First-principles data

Formula, Space group, System, Method, Remark, Result, lab value
TiMoCo, "Ima2, no. 46", "(100) biaxial strain, ε = -1.2%", r2SCAN+rVV10, -, average DOS within approximately ±0.2 eV of the Fermi level 0.954 states/eV per atom; energy relative to the unstrained structure 5.067 meV atom⁻¹; direction-averaged in-plane stress σip (positive for tension) -4.912 GPa, -
Hf4SO7, "P1, no. 1", +2% strain applied along the [010] axis, SevenNet-l3i5 (machine-learned potential), -, cell volume per atom 12.3 Å³/atom, -
Sb4GaVS10, "Cm, no. 8", -, PET-MAD-S 1.6 (machine-learned potential), without LO-TO splitting, maximum zone-center phonon frequency (no LO-TO splitting) 462 cm^-1, -
hexagonal magnesium diboride, -, under 6 GPa pressure, PBE, -, lattice parameter along the a axis 3.045 Å; length of lattice vector c 3.451 Å; density 2.753 g/cm³; average nearest-neighbor distance 1.993 Å; distance from magnesium to the closest atom in its first coordination shell 2.463 Å; longest center-to-vertex distance in the Mg coordination polyhedron 2.463 Å, "MgB2 (AlB2 type, P6/mmm) at ambient pressure: density = 2.55 g/cm³ (theoretical density); MgB2 (hexagonal, P6/mmm) at ambient pressure: a = 3.086, c = 3.521 Å (powder, 300 K, diffraction)"
CrMoN2, P-3m1, -, PBE, doubtful, lowest q = 0 optical phonon frequency ν_opt (minus sign if imaginary) 171.0 cm^-1, -
HfTa2MoC4, "R3m, no. 160", -, LDA, -, cell volume per atom 10.8 Å³/atom, -
TiSi2O6, C2/c, -, PBEsol, doubtful: it includes the strain energy of another functional's geometry, ΔEf -2.86 eV/atom, -
Sc5AlIn2N8, "P2, no. 3", -, SevenNet-0 (machine-learned potential), -, cell volume per atom 11.5 Å³/atom, -
HfTiN, "Pmn21, no. 31", -, r2SCAN, "doubtful: the average over energy may be far from the value at the Fermi level itself, and can even change the other way", average DOS within approximately ±0.2 eV of the Fermi level 0.429 states/eV per atom, -
RuTi, "Pm-3m, no. 221", fixed RuAl cell, PET-OMat-S (machine-learned potential), without LO-TO splitting, maximum zone-center phonon frequency (no LO-TO splitting) 258 cm^-1, -
Ag4Br3Cl, "Pm-3m, no. 221", -, GFN1-xTB (tight binding), -, "calculated direct gap Eg,dir 3.081 eV", -
monoclinic tungstic oxide, "P21/c, no. 14", +1.6% strain applied along the [001] axis, PBE, "doubtful: the cells may differ in a second way, such as a distortion that only some of them made, so their differences needn't come from the stated change", mh* (harmonic average over directions) 1.674 m_0; energy relative to the unstrained structure 1.372 meV atom⁻¹; uniaxial normal stress (compression negative) 1.706 GPa, -
Ba3ZrHf2O9, "P4/mmm, no. 123", -, PBEsol, -, cell volume per atom 14.4 Å³/atom, -
Li8GeO6, "P63cm, no. 185", -, LDA, -, "calculated direct gap Eg,dir 3.861 eV", -
Pt2AuCuAl12, P3m1, at 20 GPa, r2SCAN, -, average DOS within approximately ±0.4 eV of the Fermi level 0.296 states/eV per atom, -
sodium niobium oxide, "R3c, no. 161", -, LDA, doubtful, mh* (harmonic average over directions) 4.000 m_0, -
TaRuCoAl, "P4mm, no. 99", under 6 GPa pressure, r2SCAN, -, cell volume per atom 13.4 Å³/atom, -
InBi, P4/nmm, -, revPBE, -, average DOS within approximately ±0.4 eV of the Fermi level 0.337 states/eV per atom, -
SnGe3, "P-4m2, no. 115", -, r2SCAN, -, cell volume per atom 25.8 Å³/atom, -
ScPb2NbO6, P4/mmm, -, PBEsol, -, lowest q = 0 optical phonon frequency ν_opt (minus sign if imaginary) -196.5 cm^-1, -
HfTi3N4, "Pm-3m, no. 221", -, PBE, -, cell volume per atom 10.2 Å³/atom, -
FeSi-type osmium monosilicide, "P213, no. 198", -, SevenNet-0 (machine-learned potential), -, cell volume per atom 13.8 Å³/atom, volume = 13.22 Å³/atom (diffraction)
ferrous selenide, "P63/mmc, no. 194", under 3 GPa pressure, PBEsol, -, average DOS within approximately ±0.2 eV of the Fermi level 1.034 states/eV per atom; average band velocity magnitude at EF 3.144 10⁵ m/s; spin polarization around the Fermi energy -19.51 %; highest spin moment of any atom 1.537 Bohr magnetons, -
Ti2Ta2NbCo5, P4/mmm, +3% biaxial strain in the (110) plane, PBE, -, cell volume per atom 13.9 Å³/atom, -
WMo3S6Se2, "P3m1, no. 156", "(0001) biaxial strain, ε = +2%", PET-OMAD-S+D3(BJ) (machine-learned potential), -, cell volume per atom 17.4 Å³/atom, -
InGaS2, -, "sheet, on the lattice of InGaSe2", r2SCAN, -, me* 0.22 m_0, -
HfTiNbN3, "P3m1, no. 156", -, PBEsol, -, cell volume per atom 10.4 Å³/atom, -
Ti2S3Se, "P3m1, no. 156", -, PBE, doubtful: it includes the strain energy of another functional's geometry, ΔEf -1.30 eV/atom, -
Pb2HfTiO6, "P4mm, no. 99", "(001) biaxial strain, ε = -2%", PET-OMat-S (machine-learned potential), -, cell volume per atom 14.0 Å³/atom, -
Li2TaNbO6, "R3, no. 146", under 10 GPa pressure, HSE06@PBE, -, calculated energy gap 5.88 eV, -
Ge2Ta2O7, "Fd-3m, no. 227", -, MACE-MPA-0 (machine-learned potential), -, lowest q = 0 optical phonon frequency ν_opt (minus sign if imaginary) -310.0 cm^-1, -
La3Tl, Pm-3m, +1.2% biaxial strain in the (001) plane, CHGNet 0.3.0 (machine-learned potential), -, energy relative to the unstrained structure 0.080 meV atom⁻¹; direction-averaged in-plane stress σip (positive for tension) 0.032 GPa, -